## ordered BeGe0.5Si0.5P2 (I-4), temperature: 300
r²SCAN results
phonon thermal conductivity along the c axis at 300 K from r2SCAN Boltzmann transport calculations: 74.04 W m⁻¹ K⁻¹

## CsMgH3 (R-3m), temperature: 300
r²SCAN results
phonon thermal conductivity along the c axis at 300 K from r2SCAN Boltzmann transport calculations: 4.58 W m⁻¹ K⁻¹

## LiBO2 (I-42d), temperature: 300
r²SCAN results
phonon thermal conductivity along the c axis at 300 K from r2SCAN Boltzmann transport calculations: 37.77 W m⁻¹ K⁻¹

## NaAlSbAs3 (Pnma), temperature: 300
r2SCAN+rVV10 results
phonon thermal conductivity along the c axis at 300 K from r2SCAN Boltzmann transport calculations: 0.74 W m⁻¹ K⁻¹

## ordered In0.75Al0.25As (P-43m), temperature: 300
r2SCAN+rVV10 results
phonon thermal conductivity along the c axis at 300 K from r2SCAN Boltzmann transport calculations: 16.81 W m⁻¹ K⁻¹

## MgB2C2 (Pnnm), temperature: 300
r²SCAN results
phonon thermal conductivity along the c axis at 300 K from r2SCAN Boltzmann transport calculations: 81.77 W m⁻¹ K⁻¹
relative increase in r²SCAN κ_lat at T = 300 K on removing phonon-isotope scattering: 15.0 %

## Zr10Co9CuSn2Bi8 (P-4), temperature: 300
r²SCAN results
phonon thermal conductivity along the c axis at 300 K from r2SCAN Boltzmann transport calculations: 11.35 W m⁻¹ K⁻¹

## Be2Si2C3 (I-4m2), temperature: 300, grain: 20
r2SCAN+rVV10 results
phonon thermal conductivity along the c axis at 300 K from r2SCAN Boltzmann transport calculations: 54.93 W m⁻¹ K⁻¹

## In4Ga3N7 (P3_1), temperature: 300
r²SCAN results
phonon thermal conductivity along the c axis at 300 K from r2SCAN Boltzmann transport calculations: 37.81 W m⁻¹ K⁻¹

## ordered Sn0.1Ge0.4Si0.5 (I-4), temperature: 300
r²SCAN results
phonon thermal conductivity along the c axis at 300 K from r2SCAN Boltzmann transport calculations: 32.28 W m⁻¹ K⁻¹

## ordered Hg0.5Zn0.5I2 (I4_1cd), temperature: 300
r²SCAN results
phonon thermal conductivity along the c axis at 300 K from r2SCAN Boltzmann transport calculations: 0.18 W m⁻¹ K⁻¹

## ordered Hg0.5Cd0.5Te (I-42d), temperature: 300
r²SCAN results
phonon thermal conductivity along the c axis at 300 K from r2SCAN Boltzmann transport calculations: 0.90 W m⁻¹ K⁻¹

## ZrAuAl (F-43m), temperature: 300
r²SCAN results
phonon thermal conductivity along the c axis at 300 K from r2SCAN Boltzmann transport calculations: 19.68 W m⁻¹ K⁻¹

## CsGa5Te8 (I-4m2), temperature: 300
r2SCAN+rVV10 results
phonon thermal conductivity along the c axis at 300 K from r2SCAN Boltzmann transport calculations: 1.76 W m⁻¹ K⁻¹

## ordered Mg0.5Zn0.5Al2S4 (F-43m), temperature: 300
r²SCAN results
phonon thermal conductivity along the c axis at 300 K from r2SCAN Boltzmann transport calculations: 9.73 W m⁻¹ K⁻¹

## Al2SnO5 (P2/m), temperature: 300, grain: 1
r²SCAN results
phonon thermal conductivity along the c axis at 300 K from r2SCAN Boltzmann transport calculations: 16.50 W m⁻¹ K⁻¹

## ZnSiS3 (P4_2/mnm), temperature: 300
r²SCAN results
phonon thermal conductivity along the c axis at 300 K from r2SCAN Boltzmann transport calculations: 7.56 W m⁻¹ K⁻¹

## ScOF (P2_1/m), temperature: 300
r²SCAN results
phonon thermal conductivity along the c axis at 300 K from r2SCAN Boltzmann transport calculations: 11.29 W m⁻¹ K⁻¹

## ScGaO3 (P6_3cm), temperature: 300
r²SCAN results
phonon thermal conductivity along the c axis at 300 K from r2SCAN Boltzmann transport calculations: 13.25 W m⁻¹ K⁻¹

## ordered In0.75Ga0.25N (I-42m), temperature: 300
r²SCAN results
phonon thermal conductivity along the c axis at 300 K from r2SCAN Boltzmann transport calculations: 58.54 W m⁻¹ K⁻¹

## In2Ga4O9 (P6_3/mcm), temperature: 300
r²SCAN results
phonon thermal conductivity along the c axis at 300 K from r2SCAN Boltzmann transport calculations: 10.65 W m⁻¹ K⁻¹

## Ag2SiTe3 (Cmc2_1), temperature: 300
r2SCAN+rVV10 results
phonon thermal conductivity along the c axis at 300 K from r2SCAN Boltzmann transport calculations: 0.59 W m⁻¹ K⁻¹

## sulvanite-type Cu3VTe4 (P-43m), temperature: 300
r²SCAN results
phonon thermal conductivity along the c axis at 300 K from r2SCAN Boltzmann transport calculations: 6.44 W m⁻¹ K⁻¹

## LT-LiCoO2, temperature: 300
r²SCAN results
phonon thermal conductivity along the c axis at 300 K from r2SCAN Boltzmann transport calculations: 17.59 W m⁻¹ K⁻¹
expt.: LiCoO2 (R-3m): thermal conductivity 4 W/(m K) (polycrystal, 280 K, steady-state)

## Ra2YBiO6 (Fm-3m), temperature: 300
r²SCAN results
phonon thermal conductivity along the c axis at 300 K from r2SCAN Boltzmann transport calculations: 3.80 W m⁻¹ K⁻¹

## NdTiTaO6 (Pna21), temperature: 300
r²SCAN results
phonon thermal conductivity along the c axis at 300 K from r2SCAN Boltzmann transport calculations: 6.90 W m⁻¹ K⁻¹

## chalcopyrite-type ZnSiP2, temperature: 300
r²SCAN results
phonon thermal conductivity along the c axis at 300 K from r2SCAN Boltzmann transport calculations: 27.95 W m⁻¹ K⁻¹
relative increase in r²SCAN κ_lat at T = 300 K on removing phonon-isotope scattering: 3.5 %

## CsSr2I5 (Cmcm), temperature: 300
r²SCAN results
phonon thermal conductivity along the c axis at 300 K from r2SCAN Boltzmann transport calculations: 0.31 W m⁻¹ K⁻¹

## LuCuO2 (R-3m), temperature: 300, grain: 20
r²SCAN results
phonon thermal conductivity along the c axis at 300 K from r2SCAN Boltzmann transport calculations: 22.14 W m⁻¹ K⁻¹

## AlSbO4 (Cmmm), temperature: 300
r²SCAN results
phonon thermal conductivity along the c axis at 300 K from r2SCAN Boltzmann transport calculations: 58.44 W m⁻¹ K⁻¹
phonon thermal conductivity divided by linear expansion coefficient at 300 K from r2SCAN: 9.73 MW/m

## calcite-type GaBO3, temperature: 300
r²SCAN results
phonon thermal conductivity along the c axis at 300 K from r2SCAN Boltzmann transport calculations: 17.49 W m⁻¹ K⁻¹

## BaSrSi (F-43m), temperature: 300
r2SCAN+rVV10 results
phonon thermal conductivity along the c axis at 300 K from r2SCAN Boltzmann transport calculations: 4.01 W m⁻¹ K⁻¹